CHGNet 0.3.0 (machine-learned potential) predicts that V₂LuLaO₈ (I4̄m2) has a shear modulus (VRH average) of 29.63 GPa, an E_VRH of 81.62 GPa, an elastic stiffness constant C11 of 172.1 GPa, an elastic stiffness constant C12 of 58.23 GPa, an elastic stiffness constant C13 of 82.59 GPa and an elastic stiffness constant C33 of 221.2 GPa. r2SCAN predicts that HfZnO₃ (R3c) (keeping the ZnTiO₃ lattice) has a lowest zone-center optical phonon frequency (negative if imaginary) of 128.1 cm^-1, a mean clamped-ion dielectric constant of 4.354, a mean long-wavelength refractive index of 2.087 and an extraordinary minus ordinary refractive index of -0.042. PBEsol gives BaZrO3 (I4/mcm) (+4.5% shear strain between [110] and [001]) (remark: without LO-TO splitting) a highest Γ-point phonon frequency of 784 cm^-1. As measured, unstrained BaZrO3 (cubic perovskite, Pm-3m) has a highest zone-centre phonon of 516 cm⁻¹ (single crystal, infrared reflectivity with Kramers-Kronig analysis). PET-OMat-S (machine-learned potential) predicts that CuPd₇ (Fm3̄m) has a V/N of 15 Å3/atom.